rock-salt cesium chloride in Fm-3m / PET-MAD-S 1.6+D3(BJ) (machine-learned potential) (remark: without LO-TO splitting) / ω_max(Γ): 108 cm⁻¹; vs observed: CsCl (Pm-3m): highest zone-centre phonon 101 cm⁻¹ (film, far-infrared transmission)
Br2Cl2MgPb in Cm / PBE+D3(BJ) / ρ: 4.484 g/cm^3 / average nearest-neighbor distance: 2.646 angstrom / length of lattice vector a: 12.31 angstrom / b lattice parameter: 3.956 angstrom / cell length c: 7.230 angstrom / conventional unit cell angle β: 103.6 deg